| compound | symmetry | case | method | result | experimental value |
|---|---|---|---|---|---|
| monoclinic manganese(II) tungstate | No. 13 | - | B3LYP | lattice parameter a 4.849 Å; length of lattice vector b 5.856 Å; cell length c 5.027 Å; unit cell parameter beta 91.01 deg | a = 4.83, b = 5.76, c = 4.998 Å (300 K, neutron powder diffraction, on the paper's own axes) |
| α-WB | I41/amd | - | r²SCAN+D4 | compression modulus 369 GPa | bulk modulus 381 GPa (powder, radial X-ray diffraction in a diamond anvil cell to 36 GPa) |
| chalcopyrite CuGaSe2 | I-42d | - | BLYP | compression modulus 49 GPa | bulk modulus 71 GPa (chalcopyrite) |
| forsterite (Mg2SiO4) | Pnma | on the r2SCAN structure | G0W0 from PBE | calculated Eg (direct) 8.00 eV | band gap 7.8 eV (forsterite) |
| δ-dinickel silicide | - | - | PET-OMATPES (a learned potential that was trained on r²SCAN), at its own relaxed structure and not DFT's | E_form -0.52 eV/atom | formation enthalpy -132 kJ/mol (anti-PbCl2 type, low-temperature form, 298 K) |
| triclinic CsCuS6 | No. 2 | - | HSEsol | calculated electronic band gap 2.03 eV | band gap 2.2 eV |
| rhombohedral YbFe2O4 | No. 166 | - | revPBE | longitudinal sound speed cl 5.49 km/s; speed of sound (shear) 2.71 km/s; Debye characteristic temperature 386 K | - |
| 1T-titanium(IV) sulfide | - | - | SCAN | lattice parameter a 3.419 Å; cell length c 5.836 Å | a = 3.407, c = 5.695 Å (CdI2 type, single crystal, X-ray diffraction) |